First-principles data

## MoRuHg in No. 107
LAK results
formation energy: 0.46 eV per atom

## Cd<sub>3</sub>SbBr<sub>2</sub>Cl in No. 6
PET-OMAD-S (machine-learned potential) results
remark: without LO-TO splitting
highest zone-center phonon: 242 cm⁻¹

## SiGeS<sub>2</sub>Se<sub>2</sub> in No. 74
r²SCAN+D3(BJ) results
volume: 25.4 Å³ per atom

## Mg<sub>5</sub>ZnO<sub>6</sub> in No. 115, at p = 6 GPa
DD-r²SCANH results
theoretical smallest direct gap: 6.083 eV

## NbVB<sub>4</sub> in No. 51, SL with (m, n) = (2, 2)
DFT-r2SCAN results
density of states within about 0.4 eV of the Fermi level: 0.412 states/eV per atom

## K<sub>2</sub>Mg<sub>2</sub>AsSb in No. 99
DFT-HSE06 results
theoretical smallest direct gap: 1.745 eV

## ZrAgCuSn in No. 216
DFT-r2SCAN results
density of states within about 0.2 eV of the Fermi level: 0.453 states/eV per atom
mean Fermi velocity: 4.759 10⁵ m/s

## HfPt<sub>3</sub>S<sub>8</sub> in No. 164, +3% biaxial strain in (0001), no Poisson relaxation
HSE06+D3(BJ) results
remark: without LO-TO splitting
highest zone-center phonon: 352 cm⁻¹

## InB<sub>3</sub>P<sub>2</sub>Sb<sub>2</sub> in No. 156
DFT-HSE06 results
formation energy: 0.22 eV per atom

## SrScPt<sub>2</sub>Zn in No. 119
DFT-r2SCAN results
phonon-limited resistivity at 300 K: 19.1 μΩ cm

## MgPd<sub>2</sub>Ga in No. 123
DFT-HSE06 results
remark: doubtful: it relaxed to a cell whose proportions differ from the given one's by over 8%
lowest optical phonon at the zone centre (negative if imaginary): 88.32 cm⁻¹

## Ti<sub>2</sub>GaN in No. 166, at p = 5 GPa
r²SCAN+rVV10 results
density of states within about 0.2 eV of the Fermi level: 0.379 states/eV per atom
mean Fermi velocity: 3.730 10⁵ m/s

## 2H-TaTe<sub>2</sub>
HSEsol results
theoretical band gap: 0.00 eV
experimental value: TaTe2 (C2/m): band gap = 0 eV (metallic, no gap)

## MgInBr<sub>2</sub>Cl in No. 123
DFT-r2SCAN results
theoretical band gap: 3.12 eV

## AgScSnO4 in I-4
DFT-r2SCAN results
lowest optical phonon at the zone centre (negative if imaginary): 53.39 cm⁻¹
mean electronic relative permittivity: 3.413
long-wavelength refractive index (mean over directions): 1.847

## Cu2O in Pn-3m, +0.75% uniaxial strain along [111]
optB88-vdW results
volume: 13.2 Å³ per atom
experimental value: unstrained Cu2O (Pn-3m): volume = 12.96 Å³/atom (diffraction)

## BaEu<sub>3</sub>Zn<sub>2</sub> in No. 99
PET-OMat-S (machine-learned potential) results
remark: without LO-TO splitting
highest zone-center phonon: 111 cm⁻¹

## Cd<sub>2</sub>Sn<sub>2</sub>BiAs<sub>3</sub> in No. 5
SOGGA results
remark: without LO-TO splitting
highest zone-center phonon: 218 cm⁻¹

## CdNSe2S in P-1
r²SCAN+D3(BJ) results
density of states within about 0.4 eV of the Fermi level: 0.183 states/eV per atom
highest zone-centre vibration of the computed cell: 779.7 cm⁻¹
energy of mixing from CdNSe3 and CdNS3 in the R-3 structure: -5.113 meV/atom

## Fe2NiZnN in P4/mmm
r²SCAN+rVV10 results
magnetic moment: 1.00 μB per atom

## InZn<sub>2</sub> in No. 166
MACE-MPA-0 (machine-learned potential) results
formation energy: 0.14 eV per atom

## Cu<sub>2</sub>GeTe<sub>3</sub> in No. 44
WC results
volume: 26.7 Å³ per atom

## SrPt<sub>2</sub>Ag<sub>3</sub> in No. 191
DFT-HSE06 results
volume: 20.4 Å³ per atom

## Ti4ZrN4 in I4/m
DFT-r2SCAN results
volume: 11.1 Å³ per atom